Calculated properties

| Crystal | Symmetry | System | Functional | Remark | Result | measured |
|---|---|---|---|---|---|---|
| Na2ZnSnO4 | Pc, no. 7 | - | HSE | - | theoretical energy band gap 3.5 eV | - |
| Mg8FeAl15O32 | R-3m | - | r²SCAN | the magnetic order is undecided | net magnetization 0.1 μB per atom | - |
| Mg2ZrSn | P4/nmm | (104) surface | r²SCAN | - | surface energy γ 0.8 J m-2 | - |
| Sr15PbGe16O48 | Fm-3m, no. 225 | - | r²SCANh | - | theoretical energy band gap 2.0 eV | - |
| barium zirconium borate (BaZr(BO3)2) | R-3, no. 148 | - | r²SCAN | - | ΔH_f -3.2 eV atom⁻¹ | - |
| CaScBi | I4/mmm | - | r²SCAN+rVV10 | - | atomic volume 29 A^3/atom | - |
| Sr3Cu4Ge4 | Immm, no. 71 | - | r²SCAN | - | atomic volume 20 A^3/atom | - |
| GdYAl4 | F-43m, no. 216 | - | r²SCAN | - | highest magnetic moment on any atom 7.35 Bohr magnetons; μ_0M 0.75 T; absolute value of the spin polarization at E_F 26 %; energy of the lowest non-ferromagnetic order relative to the ferromagnetic state 32 meV per magnetic atom | - |
| chalcopyrite BeSnAs2 | - | - | the study of doping limits (r²SCAN, against HSE06's band edges) | - | E_C − E_F at the n-type doping limit 0.08 eV; p-type Fermi-level pinning energy above the valence-band maximum -0.36 eV | - |
| Sr7Al12TaO24Se2 | P1, no. 1 | - | r²SCAN | - | crystallographic density D_x 3.46 g/cm3; decomposition energy ΔE_d (compound minus competing phases) 111 meV atom⁻¹; cohesive energy E_c 6.07 eV atom⁻¹ | - |
| Sc2NiSi | Amm2, no. 38 | - | r²SCAN | - | G-modulus 50 GPa; E-modulus 129 GPa | - |
| AgSb3 | R-3m, no. 166 | - | r²SCAN+rVV10 | - | average formation energy E_f for a vacancy set 0.67 eV | - |
| Y15CoSe16S16 | P1, no. 1 | - | r²SCAN | - | ΔH_f -1.8 eV atom⁻¹ | - |
| Hf2Zr2Co2In5 | P2/m, no. 10 | - | r²SCAN | - | crystallographic density D_x 9.27 g/cm3; decomposition energy ΔE_d (compound minus competing phases) 23 meV atom⁻¹; cohesive energy E_c 4.50 eV atom⁻¹; density of states at the Fermi energy 0.31 per eV per atom | - |
| UCo2Ge2 | C2/m, no. 12 | - | r²SCAN | - | atomic volume 16 A^3/atom | UCo2Ge2 (I4/mmm): volume 15.81 Å³/atom (diffraction) |
| La16Pd31PtB32C16 | I-42m, no. 121 | - | r²SCAN | - | crystallographic density D_x 8.04 g/cm3; decomposition energy ΔE_d (compound minus competing phases) 28 meV atom⁻¹; cohesive energy E_c 5.96 eV atom⁻¹; density of states at the Fermi energy 0.36 per eV per atom | - |
| CuTeSe (201) surface | P213, no. 198 | - | RPBE | - | E_vac − E_F 4.9 eV | - |
| Mg3Ga2S6 | R3, no. 146 | - | G0W0 with spin-orbit coupling | - | theoretical energy band gap 4.0 eV | - |
| huanzalaite (magnesium tungstate) | - | - | r²SCAN+rVV10 | - | elongation ratio of the Wulff shape 1.07; flatness of the equilibrium crystal shape 1.4; largest {hkl} Wulff area fraction 25 %; average surface energy of the equilibrium crystal shape 1.08 J m-2; formation energy of a 5-nanometer particle -2.600 eV atom⁻¹; sphericity of the equilibrium crystal shape 0.91 | - |
| Li2MgCdP2 | P-4m2, no. 115 | - | r²SCAN+rVV10 | - | theoretical smallest direct gap 1.92 eV | - |
| Y5Mo2O12 (11-2) surface | C2, no. 5 | - | r²SCAN+U+rVV10 | - | surface energy γ 1.2 J m-2 | - |
| SrGaSiH | P3m1, no. 156 | - | an optimally tuned hybrid (PBE-based, with a spin-orbit correction) | - | offset of the lowest direct gap above the band gap, calculated with the optimally tuned hybrid 0.79 eV | - |
| SrGaGe2 (0001) surface | P-3m1, no. 164 | - | r²SCAN+rVV10 | - | E_vac − E_F 4.8 eV | - |
| Li2GeF6 | P42/mnm | - | HSE | - | theoretical energy band gap 8.9 eV | - |
| Cu2Se3 | C2/c, no. 15 | - | HSE | - | theoretical energy band gap 0.0 eV | - |
| ScVB4 | P6/mmm, no. 191 | - | GGA-PBEsol | - | G-modulus 247 GPa; E-modulus 554 GPa | - |
| ZnMo2O4 | Fd-3m, no. 227 | - | r²SCAN+U | - | ΔH_f -1.9 eV atom⁻¹ | - |
| Mg15PbSn16P32 | I-4 | - | r²SCANh | - | atomic volume 25 A^3/atom | - |
| Hf2Fe3Co | P63/mmc, no. 194 | - | r²SCAN | - | average formation energy E_f for a vacancy set 2.70 eV | - |
| MgCdTe2 (010) surface | Pmn21, no. 31 | - | DD-RSH-CAM, as a correction to r²SCAN+rVV10 | - | EA (DD-RSH-CAM) 3.47 eV; ionisation potential of the most stable crystal face calculated with DD-RSH-CAM 6.36 eV | - |
| NbGaGe | Cmcm | (010) surface | r²SCAN | - | surface energy γ 1.2 J m-2 | - |
| Ba3Pt4Bi4 | Immm | (013) surface | r²SCAN | perhaps lowered by a distortion | surface energy γ 0.5 J m-2 | - |